We ran PBEsol+DMFT on the (10-10) surface of NiCu (P63/mmc) (8.6 Å film) and found that its largest long-lived d-shell local moment in the paramagnetic state is 0.577 Bohr magnetons, its instantaneous d-shell moment (maximum over sites) is 1.016 Bohr magnetons and its quasiparticle mass enhancement is 2.369.

We ran EAM (force field) on rhombohedral CoPd2Ni (R3m, #160) and found that its lowest zone-center optical phonon frequency (negative if imaginary) is 40.57 cm⁻¹.

When the (110) surface plane of tetragonal Sr3Ca4Zn (P4/mmm, #123) (8.2 Å thick film) is calculated with DFT (LDA), the electronic density of states near the Fermi level (within about 0.2 eV) is 1.112 states/eV per atom.

We ran TASK on Cu_Sn in rhombohedral SnZrCl6 (R-3, #148) (substituted fraction x = 1/4) and found that its net spin magnetisation per cell is 0.997 Bohr magnetons and its highest spin magnetic moment among all atomic sites is 0.575 Bohr magnetons.

We ran DFT (LDA) on the (100) surface plane of tetragonal CsCdAs (P4/nmm, #129) (13.8 Å thick film) (remark: doubtful: it includes the strain energy of another functional's geometry) and found that its surface energy is 0.44 J/m².

We ran BEEF-vdW on Rh_Zn⁰ in rhombohedral BaRh2Zn (R3m, #160) (32-atom supercell) and found that its electronic density of states near the Fermi level (within about 0.4 eV) is 0.884 states/eV per atom.

We ran DFT-r2SCAN on v_Nb⁰ (next to 6 Mo, 6 Nb and 2 W) in monoclinic Nb5W2Mo5 (C2/m, #12) (36-atom supercell) and found that its mean outward displacement of first-shell atoms from the defect site is -0.036 Å and its largest displacement magnitude among host-lattice atoms is 0.122 Å.

When cubic MgScCu2 (Fm-3m, #225) is calculated with HSEsol, the theoretical bandgap energy is 0.00 eV.

We ran DFT-PBEsol on W_V in trigonal Ta6NbVC4 (P3m1, #156) (substituted fraction x = 1/4) and found that its lattice parameter a is 3.080 Å, its cell parameter along the c axis is 19.49 Å, its mean dopant-site bond length (CN = 3) is 2.114 Å and its volumetric strain based on volume per atom is 0.343 %.

When a substitutional vanadium impurity at the Pt site (next to 3 Se and 3 Te) in a sheet of Pt3Se4Te2 (substituted fraction x = 1/9) is calculated with DFT-PBEsol, the net spin magnetisation per cell is 1 Bohr magnetons and the highest spin magnetic moment among all atomic sites is 1.086 Bohr magnetons.

When trigonal SrMgAl3Si (P3m1, #156) is calculated with WC, the electronic density of states near the Fermi level (within about 0.4 eV) is 0.361 states/eV per atom.

When rhombohedral HfZrVSe6 (R3, #146) is calculated with r²SCAN+D3(BJ)-ATM, the electronic density of states near the Fermi level (within about 0.4 eV) is 0.371 states/eV per atom, the spin polarization P close to the Fermi level is 70.94 % and the highest spin magnetic moment among all atomic sites is 1.492 Bohr magnetons.

We ran BLYP on Cd substituting for Cu in Y2CuTe (P21/m) (1 in 8) (remark: doubtful: it includes the strain energy of another functional's geometry) and found that its ΔE_sub is -0.11 eV.

When the (100) surface of Ca2Ir2In (P4/mbm) (10.3 Å film) is calculated with DFT-PBEsol, the theoretical bandgap energy is 0.00 eV.

We ran DFT-HSE06 on monoclinic BaSrLaTaO6 (Cm, #8) (remark: doubtful: the cell and its end members may not have kept one structure) and found that its Ba2LaTaO6–Sr2LaTaO6 mixing energy (C2/m endmembers as reference) is 5.163 meV atom⁻¹.

We ran DFT-r2SCAN on Mg_Ta (6-fold site) in hexagonal Ta4AlC3 (P63/mmc, #194) (dopant: Mg, 12.5%) and found that its lattice parameter a is 3.132 Å, its cell parameter along the c axis is 24.25 Å, its mean dopant-site bond length (CN = 6) is 2.326 Å and its volumetric strain based on volume per atom is 0.833 %.

When tetragonal Mn3Co5Ni2 (P4mm, #99) is calculated with DFT-PBEsol (remark: not the ground state), the formation energy from the elements is 0.03 eV atom⁻¹.

We ran PET-OMAD-S (machine-learned potential) on the (110) surface plane of monoclinic Nb5V (C2/m, #12) (6.1 Å thick film) and found that its surface energy is 2.46 J/m².

When the (100) surface of Mg2HgZn2Te5 (Imm2) (6.7 Å film) is calculated with DFT-r2SCAN, the surface energy is 0.32 J/m².

When Si substituting for Ga (site 2 of 2) in Ga3AlAs4 (Pmm2) (8.33% Si) is calculated with DFT-PBEsol, the lattice parameter a is 4.024 Å, the unit-cell edge length b is 8.047 Å, the cell parameter along the c axis is 5.695 Å, the mean dopant-site bond length (CN = 4) is 2.405 Å and the volumetric strain based on volume per atom is 0.176 %.

We ran HSE12s on the (110) surface plane of orthorhombic HfAs (Cmcm, #63) (10.0 Å thick film) (remark: doubtful: it includes the strain energy of another functional's geometry) and found that its surface energy is 1.69 J/m².

When the (100) surface plane of orthorhombic CdZn2STe2 (Imm2, #44) (12.6 Å thick film) is calculated with HISS+SOC (remark: doubtful: it includes the strain energy of another functional's geometry), the surface energy is 0.25 J/m².

When the (111) surface plane of cubic Ni6In2C (Fm-3m, #225) (4.3 Å thick film) is calculated with PET-OMat-S (machine-learned potential), the surface energy is 1.27 J/m².

As measured, LuVO4 (I41/amd) has a band gap of 3.76 eV (optical absorption). When zircon LuVO4 is calculated with MS0, the theoretical largest gap near EF is 3.399 eV and the theoretical energy of the lowest unoccupied state relative to the highest occupied state is 3.399 eV.